Calculated properties

crystal & space group & system & method & theoretical widest gap near the Fermi level [eV] & theoretical gap between filled and empty levels [eV] & experimental value \\
\hline
Ba1 Cu2 Ge1 Se4 & P3121 & Pb substituting for Cu, 1 in every 6 substituted & r²SCAN & 0.457 & 0.000 & undoped Ba1 Cu2 Ge1 Se4 (P3121): optical gap = 1.91 eV (at an unstated temperature) \\